crystal; space group; system; functional; remark; result; experiment
NaIn3P2Te2; P-4m2; on the lattice of NaIn3P2Se2; HSE; -; theoretical bandgap energy 1.60 eV; -
BCl3; P63/m, No. 176; at a pressure of 3 GPa; HSE06+D3; -; theoretical minimum direct band gap 6.165 eV; -
GeS4Sn; Pc, No. 7; -; r2SCAN+D3(BJ)-ATM; -; static ε_r 8.9; -
BrClH2K4; P2/m, No. 10; (001) biaxial strain, ε = -1.5%; PET-OMat-S (machine-learned potential); -; minimum optical phonon frequency ω_min at the Γ point (imaginary modes negative) 56.06 cm-1; -
KRbS4Sb2; C2, No. 5; -; GGA-PBEsol; -; electron effective mass 0.50 m_e; -
CaRhSi; P4/nmm; -; r²SCAN; -; "unit-cell parameter a 4.112 Å; cell parameter along the c axis 6.928 Å; volumetric mass density 4.849 g/cm3; average nearest-neighbor distance ⟨d_NN⟩ 2.637 Å"; -
AuBa3Ca; Pm-3m, No. 221; -; MACE-MPA-0 (machine-learned potential); -; "G_VRH 6.51 GPa; E_VRH 16.89 GPa; stiffness matrix element C11 28.53 GPa; stiffness matrix element C12 6.44 GPa; stiffness matrix element C44 4.51 GPa; Poisson's ratio (Voigt–Reuss–Hill average) 0.296"; -
HfZr3In2; P-3m1; -; DFT-LDA; -; formation energy per atom -0.30 eV/atom; -
COS; R3m, No. 160; at a pressure of 3 GPa; r2SCAN+D3(BJ); -; theoretical bandgap energy 4.61 eV; -
KNa2S2SbSe2; Fmm2, No. 42; -; MN15-L; -; hole effective mass m_h* harmonically averaged over directions 1.153 m_e; -
Fr2MoAgCl6; Fm-3m; on the lattice of Fr2MoAgBr6; PBEsol+SOC; -; "maximum local spin moment 2.527 μ_B; maximum magnitude of the site-projected orbital moment 0.091 μ_B"; -
FePTe; P21/c; -; PBE0; -; minimum optical phonon frequency ω_min at the Γ point (imaginary modes negative) 119.9 cm-1; -
Cu8Co; I4/mmm; -; GGA-PBEsol; -; minimum optical phonon frequency ω_min at the Γ point (imaginary modes negative) 153.8 cm-1; -
LaSb2SrZn2; P-3m1, No. 164; cell parameters taken from SrLaCu2Sb2; GGA-PBEsol; doubtful; "intraband plasma frequency ω_p (E ∥ c) 3.353 eV; ρ_0 × λ (∥ c) 17.93 10⁻¹⁶ Ω m²"; -
In2Ni; Fm-3m, No. 225; (001) biaxial strain, ε = +1%; vdW-DF3-opt1; -; "electronic DOS in a window of about ±0.2 eV centered on the Fermi energy 0.440 states/eV per atom; mean magnitude of the group velocity on the Fermi surface 9.727 10⁵ m/s; strain energy E_s 1.934 meV per atom; avg. in-plane stress (+ = tension) 1.563 GPa"; -
PdSn2; Fm-3m, No. 225; -; GGA-PBEsol; -; formation energy per atom -0.43 eV/atom; PdSn2 (I41/acd): formation enthalpy = -150 kJ/mol (at 300 K, by direct drop calorimetry)
Bi2NiPd8Pt; C2/m, No. 12; -; r²SCAN; -; atomic volume 16.1 A^3/atom; -
LaAgSb2; P4/nmm; -; r²SCAN; -; electronic DOS in a window of about ±0.2 eV centered on the Fermi energy 0.202 states/eV per atom; -
Zr2PdIn; P4/mmm; -; rev-vdW-DF2; -; theoretical bandgap energy 0.00 eV; -
HfSiW; Fmmm, No. 69; -; r2SCAN+SOC; -; electronic DOS in a window of about ±0.2 eV centered on the Fermi energy 0.541 states/eV per atom; -
half-Heusler BiNiY; F-43m, No. 216; at a pressure of 8 GPa; r²SCAN; -; hole effective mass m_h* harmonically averaged over directions 0.206 m_e; BiNiY (F-43m) at ambient pressure: hole mass = 0.4 m_e (powder, 300 K, density-of-states mass from Seebeck and Hall data)
CaGeHgSr; I-4m2, No. 119; -; SCAN; -; ΔE_mix vs. Fm-3m Sr2HgGe and Fm-3m Ca2HgGe 12.81 meV per atom; -
NaSe; Cmce, No. 64; -; GGA-PBEsol; -; "unit-cell parameter a 8.162 Å; cell length b 8.607 Å; cell parameter along the c axis 5.310 Å; volumetric mass density 3.631 g/cm3; average nearest-neighbor distance ⟨d_NN⟩ 2.728 Å"; NaSe (Li2O2 type, P63/mmc): density = 3.35 g/cm³
MgRhZr; P4/nmm, No. 129; -; r²SCAN; -; formation energy per atom -0.56 eV/atom; -
Ag4GeO6Si; Cm, No. 8; -; BLYP; -; electronic DOS in a window of about ±0.4 eV centered on the Fermi energy 0.289 states/eV per atom; -
Cd2HgS2Te; I-4m2, No. 119; -; r2SCAN+rVV10; -; formation energy per atom -0.51 eV/atom; -
NbPSe; Immm, No. 71; -; HSE; -; atomic volume 17.2 A^3/atom; volume = 17.15 Å³/atom (diffraction)
HfSn2GeO8; P2/m; -; HSE; -; formation energy per atom -2.20 eV/atom; -
AlGa2InP3Sb; Cm, No. 8; -; HSE; -; "maximum zone-centre phonon frequency ω_max of the modelled cell 395.2 cm-1; ΔE_mix vs. R3m In3AlP3Sb and R3m Ga3AlP3Sb 13.54 meV per atom"; -
CoTi3; P63/mmc, No. 194; -; HSE12s; doubtful: it relaxed to a cell whose proportions differ from the given one's by over 8%; atomic volume 14.7 A^3/atom; -
AlHPRb; P63mc, No. 186; (0001) biaxial strain, ε_∥ = +3%, ε_⊥ = 0; B3LYP+SOC; -; "theoretical minimum direct band gap 3.445 eV; strain energy E_s 13.84 meV per atom; avg. in-plane stress (+ = tension) 3.075 GPa"; -
F6GaTl; R-3, No. 148; -; r²SCAN; -; formation energy per atom -2.44 eV/atom; -